First-principles data

- Co2GaSc3 (P4/mmm, No. 123): HSE03 (remark: doubtful) spin polarization ratio near the Fermi energy 26.79 %
- rock-salt GaN, (110)-plane biaxial strain: +1.5%: LDA strain energy 7.091 meV/atom, average in-plane stress (σ_xx + σ_yy)/2 (tensile > 0) 8.012 GPa
- AgAl4Co4Cu (Pm, No. 6): PBEsol density 6.827 g/cm³, mean nearest-neighbour distance 2.472 Å, cell length a 4.638 Å, b lattice parameter 2.697 Å, unit-cell parameter c 10.12 Å, lattice angle β of the conventional cell 98.02 deg
- GeLi2PbS4 (I-42m, No. 121), +1.2% axial strain in the [001] direction: HLE16 calculated bandgap energy 3.0 eV [experiment: unstrained GeLi2PbS4 (I-42m): band gap 2.41 eV]
- AlGaLa2Zn2 (Cm, No. 8): PET-MAD-S 1.6 (machine-learned potential) formation energy from the elements -0.6 eV/atom
- AlKS2 (I-42d, No. 122): PET-OMAD-S+D3(BJ) (machine-learned potential) Hill shear modulus 14.22 GPa, isotropic Young's modulus in the Voigt–Reuss–Hill (VRH) scheme 37.79 GPa, C11 91.75 GPa, C12 33.05 GPa, C13 24.49 GPa, C33 32.91 GPa
- MgO6Sb2 (P-31m, No. 162): PBEsol (remark: doubtful) hole effective mass (harmonic mean over directions) 3.059 m₀
- Y3GaAl2N6 (P3m1): PBEsol (remark: doubtful) hole effective mass (harmonic mean over directions) 2.159 m₀
- Cl2Fr2K2O (I4/mmm, No. 139): r2SCAN+D3(BJ)-ATM mean atomic volume 33 Å³/atom
- B1 AlN, sheared by +1.2% between the [110] and [001] axes: MEAM (force field) strain energy 1.042 meV/atom, shear stress 3.253 GPa
- Co4MgZr (F-43m, No. 216): r²SCAN cell length a 6.867 Å, density 7.205 g/cm³, mean nearest-neighbour distance 2.562 Å
- ordered MnS0.4Te0.6 (R3m, No. 160): HSEsol (remark: not the ground state) calculated bandgap energy 0.9 eV